With GGA-PBE, we obtain for AlB₅P₆ (P-62m, No. 189) (external pressure of 2 GPa) (remark: doubtful) a density of electronic states g(E) within roughly 0.4 eV on either side of the Fermi level of 0.082 states/eV per atom.
With EAM (force field), we obtain for TaW₃ (Ama2, No. 40) a V/N of 17.1 Å³ per atom.
Calculations on ordered W₀.₅Mo₀.₅Se₂ (Pmmn, No. 59) with GGA-PBE yield a harmonic average of the effective mass of holes over crystal directions of 0.852 m_0.
With SevenNet-0 (machine-learned potential), we obtain for Mg₃SeTe₂ (I-4m2, No. 119) a V/N of 31.7 Å³ per atom.
Calculations on Sn3SSe5 (P3m1) with HSE06@PBE yield a theoretical min. direct gap of 1.414 eV. In experiments on Sn3SSe5 (alloy, P-3m1), the optical gap is 1.41 eV (300 K, piezoreflectance).
Calculations on Ru7Co (Im-3m) (on the lattice of Fe7Co) with GGA-PBE yield a mean nearest-neighbour distance of 2.467 Å and a mean distance between the ruthenium site and the 8 closest atoms of 2.467 Å.
Calculations on Ag₂Mg₂CS (P4mm, No. 99) (constrained to the Na₂Mg₂CS lattice) with GGA-PBEsol yield a CBM effective mass of 0.14 m_0.
With Stillinger-Weber (force field), we obtain for ordered ZnS₀.₅Se₀.₅ (P3m1, No. 156) a polycrystalline shear modulus in the Voigt-Reuss-Hill approximation of 34.33 GPa, a modulus of elasticity (Hill average) of 90.61 GPa, an elastic tensor component C11 of 122.5 GPa, an elastic tensor component C12 of 61.50 GPa, an elastic tensor component C13 of 59.74 GPa and an elastic tensor component C33 of 150.3 GPa.
Calculations on CsTlCl₃ (Fm-3m, No. 225) (uniaxial strain ∥ [110]: -1%) with LDA (remark: doubtful) yield a harmonic average of the effective mass of holes over crystal directions of 0.579 m_0.
Calculations on ReNa₂Cl₆ (R-3, No. 148) (constrained to the ReAg₂Cl₆ lattice) with optB86b-vdW yield a magnetic moment per atom of 0.33 Bohr magnetons per atom.
With GGA-PBE, we obtain for PbSi₄C₅ (R3m, No. 160) a V/N of 12.0 Å³ per atom.
With GGA-PBEsol, we obtain for ordered Mg₀.₅Cd₀.₂₅Hg₀.₂₅Te (Cm, No. 8) a V/N of 33.9 Å³ per atom.
With LDA, we obtain for HgBa₂Ca₂Mn₃O₈ (P4/mmm, No. 123) a theoretical energy band gap of 0.00 eV.
With LDA, we obtain for ordered PbTe₀.₅S₀.₅ (P-4m2, No. 115) (remark: doubtful: the gap is so narrow that the bands may be crossed or inverted) a theoretical min. direct gap of 0.601 eV.
With WC, we obtain for ordered Mg₀.₅Cd₀.₅S₀.₅Se₀.₅ (P3m1, No. 156) ((10-10) in-plane biaxial strain of -1.2%) a theoretical min. direct gap of 1.230 eV.
Calculations on hexagonal close-packed Pd with r²SCAN yield a lowest ω_opt(Γ) (< 0 if imaginary) of 59.02 cm^-1.
Calculations on NiAl (C2/m, No. 12) ((010) in-plane biaxial strain of -1%) with LDA yield a density of electronic states g(E) within roughly 0.2 eV on either side of the Fermi level of 0.504 states/eV per atom, an elastic strain energy of 1.976 meV/atom and an average of the two in-plane principal stresses (tension taken as positive) of -2.793 GPa.
With GGA-PBE, we obtain for Mn₂FeNi (P4/mmm, No. 123) (uniaxial strain ∥ [110]: -2.25%) a unit cell dimension a of 2.840 Å, a unit-cell parameter c of 11.62 Å, a crystal density of 7.957 g/cm³, a mean nearest-neighbour distance of 2.451 Å, a shortest bond length from Ni to its first coordination sphere of 2.491 Å and a distance from Ni to its farthest first-shell neighbor of 2.524 Å.
With GGA-PBEsol, we obtain for ordered Ge₂.₅Si₀.₅N₄ (I-4, No. 82) (remark: doubtful) a harmonic average of the effective mass of holes over crystal directions of 1.410 m_0.
Calculations on ordered Ga₀.₂₅Al₀.₇₅N (Pm, No. 6) ((010) in-plane biaxial strain of +2%) with PBE+D4 yield a theoretical energy band gap of 3.16 eV. As measured, Ga0.25Al0.75N (alloy, wurtzite, P63mc) has a band gap of 5.25 eV (film, 300 K, deep-UV photoluminescence).
Calculations on Ti₂MoN₃ (P-3m1, No. 164) (external pressure of 5 GPa) with MACE-MPA-0 (machine-learned potential) yield a V/N of 9.6 Å³ per atom.
Calculations on rhombohedral BaTiO3 (R3m) (at 15 GPa) with GGA-PBEsol yield an average electronic part of the relative permittivity of 6.629, a directionally averaged long-wavelength refractive index of 2.575 and a Δn (ne − no) of -0.008. Experiment gives BaTiO3 (P4mm) at ambient pressure an electronic permittivity of 5.4 and a size of the birefringence of 0.097 (single crystal, at 450 nm). Experiment gives BaTiO3 (perovskite) at ambient pressure a refractive index of 2.4 (optical).
With r²SCAN, we obtain for GeC (P3m1, No. 156) ((0001) in-plane biaxial strain of -4.5%) a theoretical energy band gap of 1.85 eV.
Calculations on WMoN2 (Pmm2) (+0.75% uniaxial strain along [100]) with PET-OMAD-S (machine-learned potential) yield a V/N of 10.0 Å³ per atom.